With rev-vdW-DF2, we obtain for CH3F adsorbed on Si-terminated NbSi2(10-12) (remark: this method missed its lab check on binding energies) a G_ads (harmonic), 10 Pa, 200 °C of 0.83 eV, a G_ads (harmonic), 10 Pa, 300 °C of 1.03 eV and a G_ads (harmonic), 10 Pa, 400 °C of 1.23 eV.
Calculations on Cu in fcc Al (at the Σ7 (321)[-111] STGB) (substitutional (Al replaced), solute loading 3.35 atoms per nm²) with r2SCAN yield a minimum Cu–Al separation of 2.45 Å and a Δδn (normal expansion, relative to clean GB) of -0.16 Å.
With r2SCAN+rVV10, we obtain for 2,2,6,6-tetramethyl-3,5-heptanedione (enol) adsorbed on hydroxylated α-Al2O3(0001), with 15.3 bridging OH per nm² (molecular adsorption, coverage 0.73 nm⁻²) (remark: not checked against measurements) an adsorption energy E_ads (negative = exothermic) of -1.01 eV.
Calculations on B2H6 on an a-HfO2 surface with an OH density of 6.7 nm⁻² (molecular adsorption, coverage 0.84 nm⁻²) with rev-vdW-DF2//r2SCAN+rVV10 (remark: not checked against measurements; one small patch, and a learned potential made the glass) yield an adsorption energy E_ads (negative = exothermic) of -0.48 eV.
With r2SCAN, we obtain for orthorhombic LuRuGe [Pnma, orthorhombic] (lattice constants ordered as b < a < c) an a of 6.881 Å, a unit cell dimension b of 4.314 Å and a unit-cell edge length c of 7.196 Å. Experimentally, it has a = 6.871, b = 4.259, c = 7.305 Å (diffraction, on the paper's own axes).
Calculations on the aqueous cleavage of the Si-O bond of Si(OH)3-OCH3 (a cluster model of deposited SiO2) by F⁻ (3 further explicit waters, etchant at 1 mol/L, associative path) with PBE0-D3(BJ)/SMD//B3LYP-D4 (remark: this method missed its lab check; the change with temperature is unreliable) yield a log10 of the Eyring rate constant per bond (s⁻¹) at 80 °C and 1 M etchant of 0.9.
Calculations on an interstitial titanium atom (Ti_i) in Ge (total magnetic moment 2 μB for q = +2 and 3 μB for q = +1) with r2SCAN (remark: one charge would lose its carrier to a band; this method missed its lab check) yield a charge-state transition level (2+/+) referenced to the VBM of -0.05 eV and a charge-state transition level (2+/+) under the CBM of 0.50 eV.
Calculations on W(110) with Mo in a quarter of its top layer with PBEsol (remark: the added element's arrangement is assumed) yield an electron work function of 4.8 eV.
Calculations on a Ga atom (bonded to 5 O; 3.84 Å from the defect) at an O vacancy holding two H (charge 0; as two H on metals; the missing O was bonded to 2 In, 1 Ga and 1 Zn; nearest metals Ga at 2.0 Å, In at 2.4 Å, Zn at 2.4 Å, In at 2.5 Å and In at 3.2 Å) in a-InGaZnO (In:Ga:Zn = 4:1:1) with r2SCAN (remark: such values missed their lab check; a learned potential made the glass) yield a ⁷¹Ga quadrupole coupling constant (C_Q) of -16.5 MHz and an asymmetry ηQ of the quadrupole coupling tensor of 0.50.
With ωB97M-V//ωB97X-D3(BJ), we obtain for gaseous WCpH (name: (cyclopentadienyl)hydridotungsten) a W 5d component of the MO hosting the attached electron after geometry relaxation of the anion of 56 %, a W 6s component of the MO hosting the attached electron after geometry relaxation of the anion of 35 %, an added-electron orbital character not attributable to occupied free-atom shells (geometry-optimized anion) of 5 % and an rms radius of the added electron's orbital at the anion equilibrium geometry of 1.9 Å.
Calculations on monoclinic (P21/c) ZrO2 with La on 6.25% of the cation sites and Mo on 3.12% of the cation sites (stress-free, one quasi-random Zr29La2MoO64 cell) with r2SCAN+rVV10 (remark: not checked against measurements) yield a calculated VBM–CBM gap (counting any defect levels) of 2.2 eV.
Calculations on the gas-phase reaction Zr(NEtMe)(OMe)3 → Zr(OMe)3 + NEtMe with CCSD(T)//PBE0-D3(BJ) (remark: not checked against measurements) yield a DH_298 (bond dissociation enthalpy) of 360.2 kJ mol⁻¹.
Calculations on a freestanding 0.67-nm-thick (010)-oriented thin film of orthorhombic NiSi [Pnma, orthorhombic] (4 monolayers) with RPBE on rescaled r2SCAN geometries (remark: this method missed its lab check on elements' work functions) yield a WF of 4.63 eV.
With r2SCAN, we obtain for a Zn atom (neighbours O at 1.91, 1.96, 1.96 and 2.19 Å; nearest metal Ga at 2.69 Å; 2.92 Å from the defect) at an O vacancy (charge +1; the missing O was bonded to 1 In, 1 Ga and 2 Zn; nearest metals Zn at 2.1 Å, Ga at 2.2 Å, In at 2.4 Å, Zn at 2.9 Å and Zn at 2.9 Å) in low-density a-InGaZnO4 model with ρ = 4.75 g·cm⁻³ (remark: not checked against measurements; a learned potential made the glass; the isotropic part lacks core polarization; this form is never the stable one in HSE06) an isotropic ⁶⁷Zn hyperfine coupling constant of 19.4 MHz, a smallest-magnitude principal component of the zinc-67 hyperfine interaction of 18.0 MHz, a ⁶⁷Zn hyperfine principal value (intermediate in magnitude) of 18.8 MHz and a principal ⁶⁷Zn HFCC (largest in magnitude) of 21.2 MHz.
Calculations on adsorbed O3 on Rh(111) with preadsorbed O at 6.0 atoms/nm² (lateral cell area: 1.01 nm²) with rev-vdW-DF2 (remark: an adsorbed state may be short-lived; it may split as it lands) yield a net QTAIM charge on the adsorbate of -0.64 e, an adsorption-induced work function change of 0.15 eV and a wavenumber of the stiffest harmonic adsorbate mode of 808 cm⁻¹.
Calculations on an isolated system of one neutral neon atom and one neutral vanadium atom (energetically lowest electronic state obtained) with scalar-relativistic r2SCAN yield a ΔE from the lowest to the next-lowest electronic configuration found at R = 1.8 Å of 0.48 eV, a ΔE from the lowest to the next-lowest electronic configuration found at R = 2 Å of 0.42 eV, a ΔE from the lowest to the next-lowest electronic configuration found at R = 2.2 Å of 0.28 eV, a ΔE from the lowest to the next-lowest electronic configuration found at R = 2.4 Å of 0.18 eV and a ΔE from the lowest to the next-lowest electronic configuration found at R = 2.6 Å of 0.12 eV.
With rev-vdW-DF2//r2SCAN+rVV10, we obtain for the reaction TiCl2* → TiCl* + Cl* (further dissociation; following TiCl4 → TiCl3* + Cl* and then TiCl3* → TiCl2* + Cl*; the grafted Ti is bonded to four Mo of the surface) on clean Mo(110) (lateral cell area of 1.12 nm²) (remark: not checked against measurements) a forward barrier from the beginning of the reaction path of 0.39 eV and a reverse activation barrier Ea(rev) of 0.00 eV.
Calculations on the initial uptake of dichlorobis(cyclopentadienyl)hafnium after the inhibitor acetic acid (100 Pa; a full layer wherever it stays) on bare W(110) versus amorphous Si3N4 with 4.3 NH2 and 4.3 NH per nm² (precursor at 10 Pa) with transition-state theory on rev-vdW-DF2//r2SCAN+rVV10 (no better than guessing on published processes) (remark: this method missed its lab check on sticking probabilities; first steps on ideal surfaces, not a film's selectivity; one patch of a glass that a learned potential made; the limits are for a further step that takes 1 s or no time; the reference surface relaxed to a lower form; the slab has a lower form; this approach missed its lab check on selectivity; uptake on Si3N4 is rough; uptake on W(110) may be too low) yield a lower bound on log10(r_uptake on W(110) / r_uptake on Si3N4) at 150 °C of -40.4, a lower bound on log10(r_uptake on W(110) / r_uptake on Si3N4) at 250 °C of -32.5, a lower bound on log10(r_uptake on W(110) / r_uptake on Si3N4) at 350 °C of -27.2, an upper limit of log10 of the uptake rate on W(110) over that on Si3N4 at 150 °C of -25.8, an upper limit of log10 of the uptake rate on W(110) over that on Si3N4 at 250 °C of -20.7 and an upper limit of log10 of the uptake rate on W(110) over that on Si3N4 at 350 °C of -17.3.
With r2SCAN+rVV10, we obtain for a free-standing (100) film of 5 cation layers cut from polar orthorhombic (Pca21) ZrO2 (polar axis c, bare) (remark: not checked against measurements; it may have no barrier to the lower form; only metastable; the k-mesh can miss a band edge) an electron affinity measured from the bulk EC to the mean of the two surface vacuum levels of 3.38 eV.
With HSE06, we obtain for polar orthorhombic (Pca21) ZrO2 with Al on 6.25% of the cation sites, Ce on 3.12% of the cation sites and compensating vacancies on 1.56% of the O sites (stress-free, one quasi-random Zr29Al2CeO63 cell, single domain, axis 1 the long one and 3 along the polarization as counted from fluorite) (remark: not checked against measurements) a C11 of 306 GPa, a C22 of 389 GPa, a C33 of 384 GPa, a C23 of 132 GPa, a C13 of 96 GPa and a C12 of 124 GPa.
With HSE06, we obtain for the yttrium-vacancy pair (YAl–VAl) in AlN (spin state with total moment 2 μB for defect charge -1 and 1 μB for defect charge -2, metastable form of the defect at charge -1) (remark: other motions may carry the capture; the carrier moves to other atoms on the way, and a lower barrier may exist; such barriers missed their lab check, and real ones can be far lower) a Marcus barrier for hole capture in charge state -2 of 0.73 eV.
Calculations on o-ZrO2 (Pca21) with 6.25 cation % Sr filled layer by layer into adjacent cation planes stacked along [001] and compensating vacancies at 3.12% of the O positions (uniform P → −P switching, O through the cation planes via Pbcm, unstressed Zr30Sr2O62 cell) with PBEsol (remark: the same calculation in r2SCAN+rVV10 missed its lab check; real films switch at far lower fields) yield an intrinsic coercive field from the maximum slope of the switching path, forward of 16.1 MV/cm and an intrinsic coercive field from the maximum slope of the switching path, backward of 16.2 MV/cm.
Calculations on a near-interface interstitial H atom in the pseudomorphic Al0.25Ga0.75N-on-GaN(0001) stack (5.0 Å into the Al0.25Ga0.75N from interface 1, the Ga face, (0001), of GaN against Al0.25Ga0.75N, bonded to 1 Ga + 1 N at charge +1, bonded to 1 Al + 2 Ga at charge -1) with HSE06 (remark: one site in one model; this method missed its lab check) yield a thermodynamic charge-state transition energy (+1/-1) from the valence band top of GaN of 2.83 eV, a trap level (+1/-1) below EC of GaN of 0.39 eV, a thermodynamic charge-state transition energy (+1/-1) from the valence band top of Al0.25Ga0.75N of 2.99 eV and a trap level (+1/-1) below EC of Al0.25Ga0.75N of 0.72 eV.
With PBEsol + Boltzmann transport with a constant relaxation time, we obtain for cubic Sc2Ni [Fd-3m, cubic] (after r2SCAN structural relaxation) (remark: the same calculation in r2SCAN missed its lab check on Hall coefficients for a constant mean free path) an ordinary RH (295 K, B → 0) of 25.5 ×10⁻¹⁰ m³/C.
With B2GP-PLYP-D3(BJ)//ωB97X-D3(BJ), we obtain for the gas-phase dissociative ionization e⁻ + NEt2 → CH3CHNCH2CH3⁺ + H + 2 e⁻ (parent molecule: diethylaminyl radical) (remark: not checked against measurements) a minimum energy thermochemically required for the reaction at 0 K of 9.74 eV.
Calculations on a gallium atom occupying an indium lattice site (GaIn) in bixbyite In2O3 [Ia-3, cubic] (charge 0, on the In site with 6 O at 2.18 Å, atom: O with 1 Ga at 2.05 Å and 3 In at 2.15 to 2.23 Å, 2.0 Å from the defect) with r2SCAN ΔSCF (remark: such values missed their lab check) yield an O 1s core-level binding energy shift from the defect-free crystal of -0.07 eV, an initial-state O 1s binding-energy shift with respect to the pristine crystal of -0.05 eV and a core-hole screening component of the oxygen 1s XPS chemical shift vs. the defect-free crystal of -0.02 eV.
With DD-PBE0 on HSE06 geometries, we obtain for B on Si's site next to B on Si's site in β-Si3N4 [P63/m] (charge -1, spin 1/2, about Cs symmetry, nucleus: N with 1 B at 1.60 Å and 2 Si at 1.73 Å, 2.7 Å from the atom with the most spin, mean of 2 alike) a ¹⁴N isotropic hyperfine coupling constant of 3.08 MHz, a dipolar hyperfine coupling T of ¹⁴N (A∥ = A_iso + 2T) of 1.01 MHz, a ¹⁴N quadrupole coupling constant e²qQ/h of -2.66 MHz and a spin density integrated over the atom's Voronoi cell of 0.015 electrons.
Calculations on a surface Ni atom (bonded to 6 Al and 4 Ni, and to C of the adsorbate; 0.1 Å above the adsorbate-free surface's top heavy atom) beside intact adsorbed CF2 on clean NiAl(110) surface (θ = 1.08 nm⁻²) with r2SCAN on r2SCAN+rVV10 geometries (remark: at best metastable, as a reacted form is lower) yield a ground-state Bader charge of Ni of -1.19 e and a Bader charge on core-ionised Ni, counting the hole's positive charge of -0.53 e.
With r2SCAN+rVV10, we obtain for the reaction Ru(tmm)(CO)3 → C7H5O3Ru* + H* (by C-H scission; Ru(tmm)(CO)3 = tricarbonyl(trimethylenemethane)ruthenium) at a full inhibitor layer of N,N-dimethylaniline (bound by PhNMe2 → C8H10N* + ½ H2; 1.9 per nm²) on bare Ru(0001) (1.57 nm² cell) (remark: the inhibitors move aside, over an unknown barrier) a C–H distance between the reacting atoms in the transition state of 1.62 Å, a H–Ru distance between the reacting atoms in the transition state of 1.70 Å and a C–Ru distance between the reacting atoms in the transition state of 2.10 Å.
Calculations on a Hf atom (in C3H7Cl2HfO; bonded to O and 2 Cl, and to 2 O of the surface) of the adsorbed product of the step O-HfCl3* + iPrOH → O-HfCl2(OiPr)* + HCl (earlier: HfCl4 binds at O-H and loses Cl as HCl) on α-cristobalite SiO2(101) surface with 4.9 single silanol groups per nm² (θ = 0.61 nm⁻²) with HSE06 ΔSCF on r2SCAN+rVV10 geometries (remark: its lab check passed, but had no case like this; its calibration, in a metal, may not carry over; the product may have lower forms; less sure for a transition metal in a compound) yield a Hf 4f7/2 BE (vs. E_vac of the adsorbate-free surface, one-point calibration to experiment) of 22.71 eV.
Calculations on the gas-phase reaction Ru(CO)(NH3)⁻ → Ru(CO)⁻ + NH3 with ωB97M-V//ωB97X-D3(BJ) (remark: not checked against measurements) yield a 0 K dissociation energy of 0.85 eV.
With r2SCAN ΔSCF on r2SCAN+rVV10 geometries, we obtain for a C atom (bonded to O and Mo, and to Si of the surface) of intact adsorbed Mo(CO)6 on Si(100)-p(2×2) (clean, buckled dimers) (θ = 0.85 nm⁻²) (remark: not checked against measurements; at best metastable, as a reacted form is lower) an initial-state part of the C 1s shift (relative to C bonded to O and Mo in gaseous hexacarbonylmolybdenum) of -0.16 eV.